Calculated properties

1. Rb2TiBr4I2 (C2/m): r²SCAN (remark: without LO-TO splitting) highest zone-center phonon 259 cm⁻¹
2. Y₂RuSi₂ (P4/mbm, no. 127): GGA-PBEsol (remark: without LO-TO splitting) highest zone-center phonon 396 cm⁻¹
3. Cd₂Hg₂ZnS₅ (Imm2, no. 44): r²SCAN (remark: without LO-TO splitting) highest zone-center phonon 297 cm⁻¹
4. In₂Al₅As₄P₃ (R3m, no. 160), (0001) biaxial strain, ε = +0.5%: GGA-PBEsol (remark: without LO-TO splitting) highest zone-center phonon 439 cm⁻¹
5. CsRb₂Ir₃Se₆ (Cm, no. 8): r²SCAN (remark: without LO-TO splitting) highest zone-center phonon 220 cm⁻¹
6. Fr₂MgZnI₆ (P-3m1, no. 164): GGA-PBEsol (remark: without LO-TO splitting) highest zone-center phonon 233 cm⁻¹
7. NiAuTe (F-43m, no. 216): PET-OMat-S (machine-learned potential) (remark: without LO-TO splitting) highest zone-center phonon 164 cm⁻¹
8. In₄GaN₅ (Imm2, no. 44): GGA-PBEsol (remark: without LO-TO splitting) highest zone-center phonon 617 cm⁻¹
9. alpha-beryllium oxide, (10-10) biaxial strain, ε = -2%: r²SCAN (remark: without LO-TO splitting) highest zone-center phonon 910 cm⁻¹; vs lab value: unstrained BeO (bromellite, P63mc): highest zone-centre phonon 1097 cm⁻¹ (Raman)
10. CaIr₂SiPb (I4mm, no. 107): GGA-PBEsol (remark: without LO-TO splitting) highest zone-center phonon 393 cm⁻¹
11. HfZr2 (P6/mmm): GGA-PBEsol (remark: without LO-TO splitting) highest zone-center phonon 164 cm⁻¹
12. Cl (chlorine) (I4/m, no. 87): rVV10 (remark: without LO-TO splitting) highest zone-center phonon 423 cm⁻¹; vs lab value: Cl (Cmce): highest zone-centre phonon 540 cm⁻¹ (15 K, Raman spectroscopy)
13. YPd₂Al (P6₃/mmc, no. 194): r²SCAN (remark: without LO-TO splitting) highest zone-center phonon 286 cm⁻¹
14. Au4H4SeS3 (Cm), -2.4% biaxial strain in the (100) plane, other dimensions held: rVV10 (remark: without LO-TO splitting) highest zone-center phonon 2392 cm⁻¹
15. GeSn₈C (R3m, no. 160): MACE-MPA-0 (machine-learned potential) (remark: without LO-TO splitting) highest zone-center phonon 424 cm⁻¹
16. Ca₃SSe₂ (P-3m1, no. 164): GGA-PBEsol (remark: without LO-TO splitting) highest zone-center phonon 285 cm⁻¹